With DFT-LDA, we obtain for Cu₂HgGeTe₂SSe (Cm) (+1.2% [001] uniaxial strain) a V/N of 24.1 Å3/atom.
With SevenNet-l3i5 (machine-learned potential), we obtain for Cs₃O₄F (I4/mmm) a V/N of 26.1 Å3/atom.
With rVV10, we obtain for HfWMo₂Se₈ (C2) a V/N of 22.3 Å3/atom.
With PET-OMat-S (machine-learned potential), we obtain for InGaAlN3 (P3m1) a V/N of 12.8 Å3/atom.
Calculations on SrAgCuGe₂ (I4̄m2) with revTPSS yield a V/N of 19.2 Å3/atom.
Calculations on antifluorite Mg₂Ge with DFT-LDA yield a V/N of 21.1 Å3/atom.
Calculations on NaAu3ZrSe4 (P-43m) with PET-OMat-S+D3(BJ) (machine-learned potential) yield a V/N of 26.2 Å3/atom.
With revTPSS, we obtain for Ti₂SiO₆ (P3̄1m) a V/N of 9.3 Å3/atom.
Calculations on HgBe3S2Se2 (Pmm2) (-0.8% biaxial strain in the (001) plane) with MACE-MPA-0 (machine-learned potential) yield a V/N of 18.5 Å3/atom.
Calculations on PdPtAs₄ (P2₁/c) with DFT-LDA yield a V/N of 17.5 Å3/atom.
Calculations on Ru₂Ga₃ (I4/mmm) (+1.5% [100] uniaxial strain) with OFR2 yield a V/N of 13.7 Å3/atom.
With MACE-MPA-0+D3(BJ) (machine-learned potential), we obtain for RbLiCdO₂ (C2/m) a V/N of 16.4 Å3/atom.
Calculations on ordered Sn₀.₃₇₅Ge₀.₂₅Si₀.₃₇₅ (P3m1) (0.5 GPa) with r2SCAN meta-GGA yield a V/N of 25.8 Å3/atom.
Calculations on Al2WO6 (P-31m) with r2SCAN meta-GGA yield a V/N of 9.3 Å3/atom.
Calculations on Hg₂ZnSeTe₂ (Imm2) with Stillinger-Weber (force field) yield a V/N of 29.8 Å3/atom.
With r²SCAN+SOC, we obtain for ordered BeZn₁.₅Cd₀.₅Se₂Te (P1) a V/N of 23.5 Å3/atom.
Calculations on AlSe (P6₃/mmc) with DFT-LDA yield a V/N of 23.1 Å3/atom.
With MACE-MPA-0 (machine-learned potential), we obtain for Hf₂Ru (P3̄m1) a V/N of 18.5 Å3/atom.
With SevenNet-0 (machine-learned potential), we obtain for ZrNiAuAl (P6̄m2) a V/N of 16.9 Å3/atom.
With HSE06 hybrid DFT, we obtain for Ta₃Ru₄Cu (Pmmm) (+1.5% [001] uniaxial strain) a V/N of 15.1 Å3/atom.
With DFT (PBEsol), we obtain for ordered In₀.₅Ga₀.₂₅Al₀.₂₅Sb₀.₇₅As₀.₂₅ (P1) (-2% biaxial strain parallel to (001)) a V/N of 29.3 Å3/atom.
Calculations on Sc₂GeC (R3m) with r²SCAN+SOC yield a V/N of 16.6 Å3/atom.
When unstrained BeO (P42/mnm) is measured, the volume is 6.97 Å³/atom (diffraction). With Tersoff (force field), we obtain for BeO (P4₂/mnm) (+1% [001] uniaxial strain) a V/N of 8.0 Å3/atom.
With LDA+U, we obtain for ordered Ni₂Sn₀.₅Si₀.₅O₄ (F4̄3m) a V/N of 9.6 Å3/atom.
With r2SCAN meta-GGA, we obtain for Al₄CSO₃ (Cmc2₁) a V/N of 13.5 Å3/atom.
When AgAlSe2 (I-42d) at ambient pressure is measured, the volume is 23.83 Å³/atom (diffraction). Calculations on chalcopyrite AgAlSe2 (I-42d) (at 1.5 GPa) with PBEsol+D3(BJ) yield a V/N of 22.9 Å3/atom.
Calculations on MgB₂SiN₄ (I4̄2m) with MACE-MPA-0 (machine-learned potential) yield a V/N of 8.2 Å3/atom.
With HSE06 hybrid DFT, we obtain for HfTaNiSi3 (Amm2) a V/N of 15.2 Å3/atom.
When VIr (Cmmm) is measured, the volume is 13.67 Å³/atom (diffraction). Calculations on alpha-VIr with HSE06 hybrid DFT yield a V/N of 13.4 Å3/atom.
In experiments on BiInO3 (Pna21), the volume is 13.99 Å³/atom (diffraction). With r²SCAN-L, we obtain for BiInO₃ (Cm) a V/N of 16.3 Å3/atom.
With HSE06 hybrid DFT, we obtain for Ti4Ta4SiGe3 (Amm2) (-1.2% biaxial strain in the (100) plane) a V/N of 16.5 Å3/atom.
In the lab, ZnS (4-layer polytype, P63mc) shows a volume of 19.81 Å³/atom (diffraction). Calculations on 9R-ZnS (R3m) with DFT (PBEsol) yield a V/N of 19.2 Å3/atom.